PBE run on Cd4Se3Te [Cm, #8] finished: theoretical max. energy gap near EF = 0.428 eV, theoretical E_gap (HOMO-LUMO) = 0.428 eV
PBE run on chromic fluoride (CrF3) [R-3c, #167], neutral V_Cr, 32-atom simulation cell finished: theoretical max. energy gap near EF = 0.615 eV, theoretical E_gap (HOMO-LUMO) = 0.059 eV
PBEsol run on beta-trisilicon tetranitride [P63/m, #176], neutral V_N (site 2 of 2), 28-atom simulation cell finished: theoretical max. energy gap near EF = 2.283 eV, theoretical E_gap (HOMO-LUMO) = 0.000 eV; vs measured: undoped Si3N4 (amorphous): band gap 5.0 eV (stoichiometric)
PBE+D3(BJ) run on W2Se3Te [P3m1, #156] finished: theoretical max. energy gap near EF = 0.748 eV, theoretical E_gap (HOMO-LUMO) = 0.748 eV
HSE06 run on In4P3As [P1, #1] finished: theoretical max. energy gap near EF = 1.201 eV, theoretical E_gap (HOMO-LUMO) = 1.201 eV
PBE run on GaAlAs2 [P3m1, #156] finished: theoretical max. energy gap near EF = 0.957 eV, theoretical E_gap (HOMO-LUMO) = 0.957 eV
PBEsol run on Zn4S3Se [P3m1, #156], neutral V_Zn (site 2 of 4), 32-atom simulation cell finished: theoretical max. energy gap near EF = 1.613 eV, theoretical E_gap (HOMO-LUMO) = 0.000 eV
r2SCAN run on SnSiO4 [Cmmm], neutral Sn vacancy, under +1.5% of biaxial strain in the (001) plane ({001} on the underlying tetragonal axes), 24-atom cell (remark: doubtful: the moment doesn't fit the electron count, so bands are partly filled on this k-mesh) finished: theoretical max. energy gap near EF = 2.247 eV, theoretical E_gap (HOMO-LUMO) = 0.000 eV
PBE run on Al4AsSb3 [I-42m] finished: theoretical max. energy gap near EF = 1.070 eV, theoretical E_gap (HOMO-LUMO) = 1.070 eV
PBE run on In6P5As [C222, #21], Zn_In (next to 1 As and 3 P), substitution level 1/12 finished: theoretical max. energy gap near EF = 0.364 eV, theoretical E_gap (HOMO-LUMO) = 0.000 eV
PBE run on alpha-disodium disulfide finished: theoretical max. energy gap near EF = 0.821 eV, theoretical E_gap (HOMO-LUMO) = 0.821 eV
LDA run on ZrSSe [P3m1, #156], neutral F_i, 27-atom simulation cell finished: theoretical max. energy gap near EF = 0.673 eV, theoretical E_gap (HOMO-LUMO) = 0.000 eV; vs measured: undoped ZrSSe (alloy, P-3m1): band gap 1.32 eV (optical absorption)
HSE06 run on TiGeO4 [I41/a] finished: theoretical max. energy gap near EF = 4.327 eV, theoretical E_gap (HOMO-LUMO) = 4.327 eV
HSE06 run on GaAlN2 [Cm, #8] finished: theoretical max. energy gap near EF = 4.387 eV, theoretical E_gap (HOMO-LUMO) = 4.387 eV
LDA run on Mo2SSe3 [P3m1], neutral Se-on-Mo antisite (next to 6 Se), 24-atom cell finished: theoretical max. energy gap near EF = 0.263 eV, theoretical E_gap (HOMO-LUMO) = 0.000 eV
HSE06 run on hexagonal lanthanum trichloride, Br_Cl, substitution level 1/18 finished: theoretical max. energy gap near EF = 5.491 eV, theoretical E_gap (HOMO-LUMO) = 5.491 eV; vs measured: undoped LaCl3 (P63/m): optical gap 6.53 eV (10 K, luminescence excitation spectrum)
PBE0@PBE run on corundum-type gallium sesquioxide finished: theoretical max. energy gap near EF = 5.269 eV, theoretical E_gap (HOMO-LUMO) = 5.269 eV; vs measured: band gap 5.1 eV (α, corundum)
PBEsol run on Ta3NbN4O4 [Cm, #8], Ti_Ta (site 1 of 3), substitution level 1/12 finished: theoretical max. energy gap near EF = 1.914 eV, theoretical E_gap (HOMO-LUMO) = 0.000 eV
PBE run on CdZnSSe [P3m1, #156], Cu_Zn (site 3 of 3), substitution level 1/9 finished: theoretical max. energy gap near EF = 0.798 eV, theoretical E_gap (HOMO-LUMO) = 0.000 eV; vs measured: Cd0.5Zn0.5S0.5Se0.5 (wurtzite, P63mc): band gap 2.45 eV (film, 300 K, optical transmission)
r2SCAN run on ScBiSb2Se6, two-dimensional crystal finished: theoretical max. energy gap near EF = 1.127 eV, theoretical E_gap (HOMO-LUMO) = 1.127 eV
LDA run on moly disulfide (MoS2), Fe_Mo in a sheet, dopant: Fe, 14.3% (remark: doubtful) finished: theoretical max. energy gap near EF = 1.071 eV
PBE run on α-cristobalite-like carbon dioxide [P41212, #92], B_C, dopant: B, 25% finished: theoretical max. energy gap near EF = 6.577 eV, theoretical E_gap (HOMO-LUMO) = 0.000 eV
r2SCAN run on LuInTa2O8 [P2, #3], Sc_Lu, substitution level 1/4 finished: theoretical max. energy gap near EF = 4.216 eV, theoretical E_gap (HOMO-LUMO) = 4.216 eV
PBE run on LaYTa2O8 [P2, #3], W_Ta (site 1 of 2), substitution level 1/4 finished: theoretical max. energy gap near EF = 2.957 eV, theoretical E_gap (HOMO-LUMO) = 0.436 eV
r2SCAN+D3(BJ)-ATM run on tetragonal zinc(II) fluoride, Hg_Zn, substitution level 1/16 finished: theoretical max. energy gap near EF = 3.659 eV, theoretical E_gap (HOMO-LUMO) = 3.659 eV; vs measured: undoped ZnF2 (P42/mnm): band gap 7.0 eV
PBE run on TiPtSi [F-43m, #216], neutral Li_i, 24-atom simulation cell finished: theoretical max. energy gap near EF = 0.920 eV, theoretical E_gap (HOMO-LUMO) = 0.000 eV
PBE run on boron subphosphide (B6P) [R-3m, #166], neutral V_B (next to 5 B and 1 P), 28-atom simulation cell finished: theoretical max. energy gap near EF = 0.629 eV, theoretical E_gap (HOMO-LUMO) = 0.000 eV; vs measured: undoped B6P (R-3m): band gap 3.35 eV
LDA run on TiSi5C6 [P3m1, #156] finished: theoretical max. energy gap near EF = 0.883 eV, theoretical E_gap (HOMO-LUMO) = 0.883 eV
PBE run on clinopyroxene magnesium metagermanate finished: theoretical max. energy gap near EF = 2.543 eV, theoretical E_gap (HOMO-LUMO) = 2.543 eV; vs measured: MgGeO3 (Pbca): optical gap 5.68 eV (polycrystal, 295 K, diffuse reflectance)
PBEsol run on Y2ScGaN4 [R-3m, #166] finished: theoretical max. energy gap near EF = 0.498 eV, theoretical E_gap (HOMO-LUMO) = 0.498 eV
PBEsol run on disodium carbonate (Na2CO3) [C2/m, #12] finished: theoretical max. energy gap near EF = 3.954 eV, theoretical E_gap (HOMO-LUMO) = 3.954 eV
LDA run on thortveitite-type YPS, Ga_Si, dopant: Ga, 25% finished: theoretical max. energy gap near EF = 4.476 eV, theoretical E_gap (HOMO-LUMO) = 0.000 eV